Compound & Symmetry & Case & expt. & Functional & Remark & Mean atomic volume [Å³ per atom] \\
\hline
SnSi$_7$C$_8$ & #6 & - & - & GFN1-xTB (tight binding) & - & 12 \\
TiMo$_4$Cr$_3$N$_8$ & #156 & - & - & MACE-MPA-0 (machine-learned potential) & - & 9 \\
Zr$_3$TiO$_8$ & #121 & -1% isotropic strain within the (110) plane & - & SevenNet-l3i5 (machine-learned potential) & - & 11 \\
FeCoO$_2$ & #156 & -0.75% axial strain in the [0001] direction & - & MACE-MPA-0 (machine-learned potential) & - & 11 \\
La$_2$CoTiO$_6$ & #225 & - & - & MACE-MPA-0 (machine-learned potential) & not the ground state & 12 \\
WMo₂ReS₈ & Imm2, orthorhombic & +2.4% (010) biaxial strain & - & GFN1-xTB (tight binding) & doubtful: it relaxed to a cell whose proportions differ from the given one's by over 8% & 18 \\
bcc elemental iron & #229 & - & volume 11.73 Å³/atom (diffraction) & PBEsol & - & 11 \\
TaMoN$_2$ & #164 & - & - & MACE-MPA-0 (machine-learned potential) & - & 11 \\
cubic caesium lead chloride & #221 & - & volume 35.22 Å³/atom (diffraction) & PET-MAD-S 1.6+D3(BJ) (machine-learned potential) & - & 36 \\
HfSSe & C2/m & - & - & PET-OMat-S+D3(BJ) (machine-learned potential) & - & 23 \\
Cu$_2$InScO$_4$ & #10 & - & - & r2SCAN & - & 13 \\
SrTaP$_2$Cl & #46 & +1.2% isotropic strain within the (001) plane & - & PET-OMAD-S (machine-learned potential) & - & 23 \\